First-principles data

formula, space group, system, functional, remark, result, measured
TaGaPtTe5, P-3m1, -, r²SCAN+rVV10, -, volume 27.6 Å³ per atom, -
BaSi6N8, Imm2, -, the RPA on formation and cohesion (on r²SCAN's orbitals), -, formation energy by the RPA -1.24 eV per atom; cohesive energy by the RPA 5.69 eV per atom, -
SnHg2Cu2Se5, C2, -, r²SCAN+rVV10, -, energy of formation -0.30 eV per atom, -
Cs4CdSbAs, R3m, -, hybrid DFT (HSE06), -, theoretical least direct gap 1.44 eV; theoretical band gap with spin-orbit coupling 1.17 eV, -
CaPtGa2O5, C2/m, -, DFT (r2SCAN), -, volume 11.4 Å³ per atom, -
GaCoBiO6, P1, -, r²SCAN+U+rVV10, -, density 6.09 g/cm³; energy above competing phases 113 meV/atom, -
double perovskite SnMgLa2O6, -, -, hybrid DFT (HSE06), -, net moment 0.00 μB per atom, -
GaIn7Fe6O21, P6_3/m, -, r²SCAN+U, -, energy of formation -1.85 eV per atom, -
Ru3Sr4NaO12, P2_1/c, -, DFT (r2SCAN), -, shear modulus 67 GPa; Young's modulus 173 GPa, -
Ti2MnCo, Fm-3m, -, DFT (r2SCAN), -, energy of formation -0.27 eV per atom, -
TaYN, P4/nmm, -, DFT (r2SCAN), -, density 9.63 g/cm³; energy above competing phases 103 meV/atom; cohesive energy 6.83 eV/atom; states at Fermi level 0.69 per eV per atom, -
ZrF4, P2_1/c, -, "the learned potential PET-MAD, at its own relaxed structure and not DFT's", -, "volume in a learned potential, at its own relaxed structure 12.02 Å³ per atom; formation energy in a learned potential, at its own relaxed structures -4.054 eV per atom; energy above rivals in a learned potential, at its own relaxed structures -1157 meV per atom", "ZrF4 (P42/m): volume 12.04 Å³/atom (293 K, diffraction); ZrF4 (monoclinic, C2/c): formation enthalpy -1911.3 kJ/mol, or -3.9619 eV/atom (298 K)"
V2SiO4, Fd-3m, (311) surface plane, DFT (r2SCAN), may be polar, surface energy 1.82 J/m², -
TiMg3Se5, P2_1/m, -, r²SCAN+rVV10, -, energy of formation -1.36 eV per atom, -
IrYNaH6, F-43m, -, DFT (r2SCAN), -, volume 9.8 Å³ per atom, -
NiCuKF6, P2/m, -, r²SCAN+U, -, energy of formation -2.24 eV per atom, -